Computed values

With r2SCAN+D4, we obtain for α-Li<sub>3</sub>Sb a V/N of 18.5 Å³/atom. Measurements on Li3Sb (P63/mmc) find a volume of 19.88 Å³/atom (diffraction). Calculations on Ca<sub>3</sub>Ni<sub>6</sub>RuB<sub>2</sub> (space group R-3m, No. 166) with r2SCAN meta-GGA yield a V/N of 13.5 Å³/atom. With r2SCAN+rVV10, we obtain for Ba2Ag2I (space group R-3m) a V/N of 36.0 Å³/atom. With vdW-DF3-opt2, we obtain for PbGe<sub>4</sub>Se<sub>5</sub> (space group P3m1, No. 156) a V/N of 24.4 Å³/atom. With r2SCAN meta-GGA, we obtain for NaAgTa<sub>2</sub>O<sub>6</sub> (space group R3, No. 146) a V/N of 12.0 Å³/atom. Calculations on Be2SiO4 (space group R-3) with r2SCAN+rVV10 yield a V/N of 8.8 Å³/atom. In the lab, it shows a volume of 8.82 Å³/atom (diffraction). Calculations on L12 YAl<sub>3</sub> with DFT (PBE) yield a V/N of 19.3 Å³/atom. With r2SCAN meta-GGA, we obtain for SrPt3Ga2 (space group P6/mmm) a V/N of 18.4 Å³/atom. Calculations on CaYPd<sub>4</sub>Au<sub>2</sub> (space group P4/mmm, No. 123) with r2SCAN meta-GGA yield a V/N of 17.7 Å³/atom. With r2SCAN+rVV10, we obtain for Rb2PtSe2 (space group Immm) a V/N of 33.6 Å³/atom. Calculations on Zr2Mo3Al (space group P63/mmc) with r2SCAN meta-GGA yield a V/N of 17.9 Å³/atom. Calculations on CsW<sub>4</sub>S<sub>8</sub> (space group P-6m2, No. 187) with r2SCAN+rVV10 yield a V/N of 24.3 Å³/atom. With r2SCAN+rVV10, we obtain for Cs<sub>3</sub>Ge<sub>3</sub>BrCl<sub>8</sub> (space group Amm2, No. 38) a V/N of 30.8 Å³/atom. With r2SCAN meta-GGA, we obtain for ThSnTe (space group P4/nmm, No. 129) a V/N of 30.0 Å³/atom. With r2SCAN meta-GGA, we obtain for NaIn (space group Fd-3m) a V/N of 24.5 Å³/atom. When NaIn (Fd-3m) is measured, the volume is 24.63 Å³/atom (diffraction). With r2SCAN meta-GGA, we obtain for LaPtAs (space group I4<sub>1</sub>md, No. 109) a V/N of 22.7 Å³/atom. Calculations on TaReO<sub>6</sub> (space group R3, No. 146) with r2SCAN meta-GGA yield a V/N of 13.5 Å³/atom. With r2SCAN meta-GGA, we obtain for YPd<sub>2</sub>Al (space group Fm-3m, No. 225) a V/N of 17.9 Å³/atom. With r2SCAN meta-GGA, we obtain for SbAsO<sub>4</sub> (space group P2<sub>1</sub>/c, No. 14) a V/N of 13.9 Å³/atom. Experiment gives SbAsO4 (P21/m) a volume of 14.65 Å³/atom (diffraction). With r2SCAN meta-GGA, we obtain for rhombohedral NaAsF<sub>6</sub> (space group R-3, No. 148) a V/N of 13.6 Å³/atom. With r2SCAN+rVV10, we obtain for Rb6CdBr8F32 (space group P422) a V/N of 18.4 Å³/atom. With r2SCAN meta-GGA, we obtain for CsLaHg<sub>2</sub>Cd<sub>2</sub> (space group P6<sub>3</sub>/mmc, No. 194) a V/N of 34.0 Å³/atom. Calculations on Pb<sub>2</sub>ZrTiO<sub>6</sub> (space group R3, No. 146) with r2SCAN meta-GGA yield a V/N of 13.5 Å³/atom. With r2SCAN meta-GGA, we obtain for Sc2W2AlC2N (space group P63/mmc) a V/N of 12.4 Å³/atom.